Simulation summary

1. Ga4Al2P3As3 (space group P3m1), +0.5% uniaxial strain along [11-20]: r2SCAN+D3(BJ) calculated band gap 1.2 eV
2. akimotoite (MgSiO3) (space group R-3), +3% biaxial strain in the (0001) plane, other dimensions held: HSE06@PBE calculated band gap 7.2 eV [experiment: unstrained MgSiO3 (enstatite, Pbca): band gap = 8.8 eV (300 K, normal-incidence specular reflectance)]
3. indium aluminum oxide InAlO3 (space group R3): PBE calculated band gap 2.3 eV
4. cobalt palladium boride Co3PdB2 (space group Fmm2), spins ferromagnetic: PBEsol calculated band gap 0.0 eV
5. tantalum platinum sulfide TaPtS4 (space group P2/m), at 3 GPa: PBE+D3(BJ) calculated band gap 0.0 eV
6. ordered Ta0.5Nb0.5N (space group P-6m2), +4.5% uniaxial strain along [11-20]: LDA calculated band gap 0.0 eV
7. Ge1 Hf1 O8 Si2 (space group Imm2), +2% biaxial strain in the (001) plane: HSE06@PBE calculated band gap 4.5 eV
8. barium strontium titanium oxide BaSr2Ti3O9 (space group P-3m1), +2.25% biaxial strain in the (0001) plane, other dimensions held: r2SCAN calculated band gap 2.0 eV
9. yttrium scandium indium nitride YSc2InN4 (space group I-4m2), -3% uniaxial strain along [001]: PBE0 calculated band gap 2.5 eV
10. 3R-MoSSe, +1% uniaxial strain along [11-20]: HSE06@PBE calculated band gap 1.1 eV [experiment: MoSSe (P3m1): band gap = 1.96 eV (film, 1 layer, 13 K, scanning tunnelling spectroscopy)]
11. wurtzite MgTe (space group P63mc), +0.5% biaxial strain in the (0001) plane: PBEsol calculated band gap 2.2 eV [experiment: unstrained MgTe (β, wurtzite, P63mc): band gap = 3.49 eV (direct)]
12. scandium cobalt germanide Sc3Co2Ge3 (space group Cmcm): PBEsol calculated band gap 0.0 eV
13. AlPO4 (space group I-4), +2.4% uniaxial strain along [110]: GLLB-SC calculated band gap 10.2 eV [experiment: unstrained AlPO4 (phase not stated): optical gap = 8.1 eV]
14. LaNbS4 (space group Cm), at 1.5 GPa: PBE+D3(BJ) calculated band gap 0.0 eV
15. eta-Cu2In (space group P63/mmc): PBEsol calculated band gap 0.0 eV
16. platinum nickel silicide PtNiSi2 (space group Pmn21), Pm order with 100% unlike pairs: PBEsol calculated band gap 0.0 eV
17. ordered Sn0.5Ge0.5O (space group P4/nmm): HSE06@PBE calculated band gap 1.8 eV
18. Cd1 S3 Se1 Zn3 (space group R3m): r2SCAN calculated band gap 2.1 eV
19. RuSn2 (space group I4/mcm), at 15 GPa: r2SCAN calculated band gap 0.0 eV
20. WNb intermetallic (space group Cmmm): revPBE calculated band gap 0.0 eV
21. ordered Sc0.875In0.125N (space group P2/m): LDA calculated band gap 0.3 eV
22. Y3CF5 (space group P-62m), at 2 GPa: HSE06@PBE calculated band gap 2.1 eV
23. rubidium bismuth ruthenium oxide RbBiRu2O6 (space group P4/mmm): PBE calculated band gap 0.0 eV
24. lanthanum oxide La2O3 (space group P6/mmm), +2% biaxial strain in the (0001) plane: PBE calculated band gap 1.6 eV [experiment: unstrained La2O3 (P-3m1): band gap = 6.0 eV (indirect, approximate)]
25. Pb2ZrTiO6 (space group R3m): PBE0 calculated band gap 4.8 eV
26. MgZnO2 (space group P4/mmm), -2.4% uniaxial strain along [110], other dimensions held: vdW-DF-cx calculated band gap 1.7 eV [experiment: MgZnO2 (alloy, P63mc): band gap = 4.5 eV (film)]
27. silver tantalum oxide AgTaO3 (space group P4/mbm), on the lattice of NaTaO3: HSE06@PBE calculated band gap 3.5 eV
28. C1 O4 Si1 (space group Cmmm), at 3 GPa: HSE06@PBE calculated band gap 4.3 eV
29. PbSe (space group Cmcm): rVV10 calculated band gap 0.7 eV [experiment: PbSe (cubic, Fm-3m): band gap = 0.27 eV (300 K)]
30. TiVN2 (space group Pmm2), +1% biaxial strain in the (010) plane: r2SCAN calculated band gap 0.0 eV
31. ordered Mg0.375Hg0.625O (space group Pm): PW91 calculated band gap 0.0 eV
32. barium zirconium tin oxide Ba3ZrSn2O9 (space group P4/mmm), +1% uniaxial strain along [001], other dimensions held: HSE06@PBE calculated band gap 3.0 eV